We ran GGA-PBE on MnZn<sub>3</sub>SeTe<sub>3</sub> [Amm2] (under an applied pressure of 4 GPa) and found that its highest spin magnetic moment among all atomic sites is 4.071 μB.
When RuNiSi<sub>2</sub> [P2<sub>1</sub>] (uniaxial strain ε = +1.6% along [001]) is calculated with GGA-PBEsol, the atomic volume is 12.0 Å3/atom.
When TiWSi<sub>2</sub> [Pmm2] is calculated with GGA-PBE (remark: doubtful: it includes the strain energy of another functional's geometry), the ΔE<sub>f</sub> is -0.28 eV/atom.
We ran PET-MAD-S 1.6 (machine-learned potential) on Heusler LuCu<sub>2</sub>In (under an applied pressure of 15 GPa) and found that its min. optical phonon freq. at Γ (imag. as negative) is 154.3 cm-1.
We ran r²SCAN on BiPb [R-3m] and found that its calculated bandgap is 0.00 eV.
We ran PET-OMAD-S (machine-learned potential) on Ga2Al3BAs6 [P3m1] and found that its elastic stiffness coefficient c<sub>44</sub> is 33.89 GPa, its ν<sub>VRH</sub> is 0.277, its empirical-model Hv is 5.835 GPa, its longitudinal acoustic velocity (polycrystalline average) is 5.319 km s⁻¹, its polycrystalline shear wave velocity is 2.956 km s⁻¹ and its θ<sub>D</sub> from elastic constants is 353.6 K.
When an isolated sheet of Hf<sub>2</sub>ZrS<sub>6</sub> is calculated with GLLB-SC, the harmonic average of the effective mass of holes over crystal directions is 0.299 mₑ.
When AgF [Pm-3m] is calculated with r²SCAN, the atomic volume is 13.2 Å3/atom. As measured, AgF (Fm-3m) has a volume of 14.89 Å³/atom (diffraction).
We ran LDA on BVCSn [R3m] and found that its atomic volume is 12.2 Å3/atom.
We ran BLYP on tungsten(VI) oxide [P1] (-2.25% biaxial (001) strain at constant perpendicular cell length) (remark: doubtful) and found that its harmonic average of the effective mass of holes over crystal directions is 3.457 mₑ.
We ran rev-vdW-DF2 on Sn5Cu3O8 [P4mm] (-0.75% biaxial strain in the (001) plane) and found that its atomic volume is 16.4 Å3/atom.
When NbW<sub>2</sub>Mo [C2/m] (C2/m-ordered, unlike-pair fraction 67%) is calculated with SCAN, the mean density of states in a window of roughly ±0.4 eV centred on E<sub>F</sub> is 0.412 states/eV per atom.